compound & symmetry & system & functional & remark & result & experimental value \\
\hline
Ag & Fm-3m & at 3 GPa & GGA-PBEsol & - & calculated E$_g$ 0.00 eV & Ag (Fm-3m) at ambient pressure: band gap 0 eV (a metal, no gap) \\
fcc LaH$_3$ & - & +1% uniaxial strain along [110] & revPBE & - & atomic volume 11.0 Å^3/atom & - \\
B2 CsCl & - & +0.75% biaxial strain in the (001) plane & HSE06 hybrid DFT & - & calculated smallest direct gap 6.609 eV & unstrained CsCl (Pm-3m): band gap 8.2 eV \\
trigonal PbGeCSe & No. 156 & - & rev-vdW-DF2 & - & atomic volume 20.0 Å^3/atom & - \\
cubic perovskite PbSnO$_3$ & No. 221 & - & GGA-PBEsol & - & ΔE$_f$ -1.43 eV atom⁻¹ & - \\
trigonal HfO$_2$ & No. 152 & +3% shear strain between [11-20] and [1-100] & GGA-PBEsol & doubtful & orientationally averaged effective hole mass (harmonic average) 1.984 mₑ & - \\
tetragonal ZrNbO$_4$ & No. 123 & +0.8% uniaxial strain along [001] & DFT-LDA & - & atomic volume 10.3 Å^3/atom & - \\
hexagonal Sc$_2$BiAlO$_6$ & No. 187 & - & SCAN & doubtful & CBM effective mass 0.66 mₑ & - \\
trigonal ordered W$_{0.25}$Mo$_{0.75}$N & No. 164 & +2% biaxial strain in the (0001) plane, other dimensions held & GGA-PBE & - & near-Fermi-level density of states (DOS, window half-width ≈ 0.2 eV) 0.402 states/eV per atom; E(ε) − E(0) 19.62 meV per atom; average in-plane normal stress (+ tensile, − compressive) 14.74 GPa & - \\
tetragonal Co$_3$Pt$_3$PdZn & No. 99 & - & DFT-LDA & - & magnetic moment per atom 0.82 μB/atom & - \\
rhombohedral CuAlTi$_2$O$_6$ & No. 146 & - & GGA-PBE & - & min. optical phonon freq. at Γ (imag. as negative) 71.76 cm⁻¹ & - \\
spinel CdAl2O4 & Fd-3m & - & DFT-LDA & doubtful: it includes the strain energy of another functional's geometry & ΔE$_f$ -2.73 eV atom⁻¹ & formation enthalpy -1917 kJ/mol, or -2.838 eV/atom (298 K, Kubaschewski's thermochemical tables) \\
sinoite (Si$_2$N$_2$O) & - & at 5 GPa & GGA-PBE & - & lattice parameter along the a axis 8.867 Å; lattice constant b 5.452 Å; unit-cell edge length c 4.834 Å; D$_{calc}$ 2.847 g/cm³; mean nearest-neighbor separation 1.668 Å; d$_{min}$(N–first shell) 1.721 Å & Si2N2O (Cmc21): a = 8.891, b = 5.478, c = 4.83 Å (diffraction, on the paper's own axes); Si2N2O (sinoite, Cmc21) at ambient pressure: density 2.84 g/cm³ (calculated density) \\
monoclinic InGaSbAs & No. 8 & - & r2SCAN meta-GGA & - & ΔE$_f$ -0.27 eV atom⁻¹ & - \\
orthorhombic ZnGeN$_2$ & - & -1.5% biaxial strain in the (100) plane & PET-OMat-S (machine-learned potential) & - & atomic volume 11.5 Å^3/atom & unstrained ZnGeN2 (Pna21): volume 11.40 Å³/atom (diffraction) \\
bcc W & - & - & GGA-PBEsol & - & bulk modulus K 323 GPa & bulk modulus 323.2 GPa (298 K, isothermal) \\
monoclinic Ti$_3$IrSi$_4$ & No. 6 & - & DFT-LDA & - & atomic volume 13.9 Å^3/atom & - \\
cubic ZnAl & No. 221 & - & PET-OMat-S (machine-learned potential) & - & ΔE$_f$ 0.12 eV atom⁻¹ & - \\
TiSSe & - & two-dimensional structure, -1.2% uniaxial strain in its plane, at right angles to a shortest lattice vector & revPBE & - & near-Fermi-level density of states (DOS, window half-width ≈ 0.2 eV) 0.163 states/eV per atom; E(ε) − E(0) 1.032 meV per atom; uniaxial stress as force per unit width (positive for tension) -0.811 N/m & - \\
tetragonal EuFe$_2$PAs & No. 107 & - & r2SCAN+rVV10 & - & magnetic moment per atom 2.06 μB/atom & - \\
rhombohedral ordered InP$_{0.5}$Sb$_{0.5}$ & No. 160 & +1.2% uniaxial strain along [1-100] & GGA-PBE & - & mean transverse strain ε$_{trans}$ -0.322 % & - \\
monoclinic ordered GeS$_{0.5}$Te$_{0.5}$ & No. 8 & - & PET-MAD-S 1.6 (machine-learned potential) & doubtful: it relaxed to a cell whose proportions differ from the given one's by over 8% & atomic volume 24.9 Å^3/atom & - \\
2H-PbI$_2$ & - & -1.5% biaxial strain in the (0001) plane & GW (G0W0 from PBE) & - & calculated E$_g$ 3.10 eV & unstrained PbI2 (P-3m1): band gap 2.6 eV (300 K) \\
orthorhombic K$_2$AgBi & No. 63 & +0.75% uniaxial strain along [100] & GGA-PBE & - & largest Bi–ligand distance in the first coordination shell 2.820 Å; mean transverse strain ε$_{trans}$ -0.105 % & - \\
cubic CuAl & No. 221 & - & GGA-PBE & - & atomic volume 13.5 Å^3/atom & CuAl (C2/m): volume 14.03 Å³/atom (diffraction) \\
Mn3Te4 & R-3m & - & GGA-PBE & - & near-Fermi-level density of states (DOS, window half-width ≈ 0.2 eV) 0.690 states/eV per atom; spin polarization near the Fermi level 27.56 %; largest atomic spin magnetic moment 3.717 Bohr magnetons & - \\
Bi2TiAlO6 & Fm-3m, cubic & - & GGA-PBEsol & - & atomic volume 11.4 Å^3/atom & - \\
Al5PAs2Sb2 & Cm & +1.2% uniaxial strain along [001] & GGA-PBE & - & atomic volume 25.5 Å^3/atom & - \\
cattierite (CoS$_2$) & - & - & GGA-PBEsol & - & near-Fermi-level density of states (DOS, window half-width ≈ 0.4 eV) 0.576 states/eV per atom; spin polarization near the Fermi level 23.28 %; largest atomic spin magnetic moment 0.706 Bohr magnetons & ordered moment 0.882 μB (pyrite type, single crystal, for Co, 20 K, unpolarised neutron diffraction) \\
rhombohedral AgCrS$_2$ & No. 160 & - & PBEsol+U & - & largest atomic spin magnetic moment 2.975 Bohr magnetons & ordered moment 2.66 μB (for Cr, 1.5 K, neutron powder diffraction) \\
LuInAsCl & - & two-dimensional structure & r2SCAN+D4 & - & calculated E$_g$ 2.10 eV & - \\
tetragonal PdAuPb$_4$ & No. 97 & -2.4% biaxial strain in the (001) plane & r2SCAN meta-GGA & - & perpendicular strain ε$_⊥$ along the (001) normal 3.539 % & - \\